DFT results

According to LDA (VWN), RuCo$_2$NiSi$_8$ (C2/m) (at 12 GPa) has a mean density of states in a window of roughly ±0.4 eV centred on E$_F$ of 0.332 states/eV per atom.

At the SevenNet-0 (machine-learned potential) level, Ca$_2$FeVO$_6$ (P4/mmm) shows a bulk modulus B$_0$ of 146 GPa.

At the SevenNet-l3i5 (machine-learned potential) level, SnSi4Ge5 (Cm) shows a Debye temperature derived from elastic moduli of 323.3 K.

At the PET-OMAD-S+D3(BJ) (machine-learned potential) level, tellurium monoiodide (Aea2) shows an average volume per atom of 33.0 Å^3/atom. Measurements on TeI (P-1) find a volume of 38.50 Å³/atom (diffraction).

According to PBEsol, TaSbO$_5$ (I4mm) has an average volume per atom of 18.6 Å^3/atom.

According to PBEsol, β-gallia (C2/m) (+1% biaxial strain in the (100) plane) has a length of lattice vector a of 12.15 Å, a lattice constant b of 3.081 Å, a lattice parameter c of 5.872 Å, a density of 5.841 g/cc, a mean distance to the closest neighbouring atom of 1.870 Å and a minimum distance from Ga to its nearest neighbors of 1.844 Å. Experimentally, Ga2O3 (monoclinic beta, C2/m) has a = 12.219, b = 3.04, c = 5.805 Å (ceramic, powder XRD, on the paper's own axes). Experimentally, unstrained Ga2O3 (β, C2/m) has a density of 5.863 g/cm³.

According to r²SCAN+D3(BJ), InSbSe$_3$ (R3m) (+1.5% biaxial strain in the (0001) plane) has a relative change in the (0001) interplanar spacing of -1.567 %.

At the LDA level, Co$_3$NiSi$_8$ (R$\bar{3}$m) (+1% uniaxial strain along [11-20]) shows a mean density of states in a window of roughly ±0.4 eV centred on E$_F$ of 0.285 states/eV per atom.

At the PBE level, LiKBr2 (P4/mmm) (on the lattice of LiTlBr2) shows a calculated direct gap E$_g$,dir of 3.346 eV.

At the HSE06 level, LiScS$_2$ (R$\bar{3}$m) (-3% biaxial strain in the (0001) plane, other dimensions held) shows a calculated direct gap E$_g$,dir of 3.579 eV.

According to PW91, Tl2Al5 (C2/m) has a calculated band gap of 0.00 eV.

At the r²SCAN level, Mg$_2$TiGeO$_6$ (R3) (at 15 GPa) shows a length of lattice vector a of 4.912 Å, a lattice parameter c of 13.34 Å, a density of 4.739 g/cc, a mean distance to the closest neighbouring atom of 1.868 Å, a minimum distance from Ti to its nearest neighbors of 1.862 Å and a longest Ti–neighbour distance in the first coordination sphere of 2.039 Å.

According to rev-vdW-DF2, boron nitride (Fmm2) (-3% uniaxial strain along [010]) has a lowest optical-branch frequency at the BZ center (negative for an imaginary mode) of 737.3 cm-1.

According to PBEsol, Cd$_3$S$_2$Se (P$\bar{3}$m1) (+0.5% biaxial strain in the (10-10) plane) has an average volume per atom of 20.7 Å^3/atom.

At the PBEsol level, ZrW$_3$Si$_4$ (Pmm2) shows a mean density of states in a window of roughly ±0.2 eV centred on E$_F$ of 0.422 states/eV per atom.

According to GFN1-xTB (tight binding), ordered Al$_{0.25}$Ga$_{0.75}$P (P$\bar{4}$3m) (+1.2% biaxial strain in the (001) plane) has an average volume per atom of 22.5 Å^3/atom.

At the vdW-DF-cx level, Cu2ZnSnS4 (I-4) shows a calculated band gap of 0.16 eV.

At the SCAN level, manganese diiodide (C2/m) shows a net magnetization of 0.00 μB per atom.

According to PBEsol, rock salt cesium chloride (Fm$\bar{3}$m) (at 6 GPa) has an average high-frequency dielectric constant of 2.872, a directionally averaged long-wavelength refractive index of 1.695 and a birefringence n$_∥$ − n$_⊥$ relative to the optic axis of 0.000. Experiment gives CsCl (Fm-3m) at ambient pressure a refractive index of 1.534 (at 589 nm, 6-coordinate polymorph). Experiment gives CsCl (Pm-3m) at ambient pressure an electronic permittivity of 2.67.

At the PBE level, Cr$_4$Co$_8$Ga$_3$Al (R$\bar{3}$m) shows a largest atomic spin magnetic moment of 1.620 μB.

At the PBE level, hexagonal close-packed metallic rhodium (+2.4% uniaxial strain along [11-20], other dimensions held) shows a mean distance to the closest neighbouring atom of 2.705 Å, a minimum distance from Rh to its nearest neighbors of 2.705 Å and a longest Rh–neighbour distance in the first coordination sphere of 2.790 Å.

According to r²SCAN+rVV10, ordered Sn$_{0.25}$Si$_{0.25}$Ge$_{0.5}$ (P3m1) (remark: doubtful: it includes the strain energy of another functional's geometry) has an E$_f$ of 0.11 eV atom⁻¹.

According to GW (G₀W₀@PBE), O3-sodium cobalt oxide (R$\bar{3}$m) has a calculated direct gap E$_g$,dir of 1.796 eV.

According to PBE, Si$_2$GeO$_6$ (C222) (-2.4% biaxial strain in the (001) plane) (remark: doubtful) has a directional harmonic mean hole mass ⟨1/m$_h$*⟩⁻¹ of 2.432 m_0 and an energy relative to the unstrained structure of 6.629 meV per atom.